DFT results

HfZrO4 (P21/m) | MVS | calculated smallest direct gap: 5.170 eV
lithium magnesium cadmium nitride (Li₂MgCdN₂) (R3m) | CAM-B3LYP | calculated band gap: 4.45 eV
Ge₂S₃Se (Cm) | PET-OMAD-S+D3(BJ) (machine-learned potential) (remark: doubtful: it relaxed to a cell whose proportions differ from the given one's by over 8%) | volume: 24.0 Å³ per atom
scandium(III) oxide (C2/m) | r2SCANh | volume: 12.0 Å³ per atom [measured: Sc2O3 (Ia-3): volume 11.92 Å³/atom (diffraction)]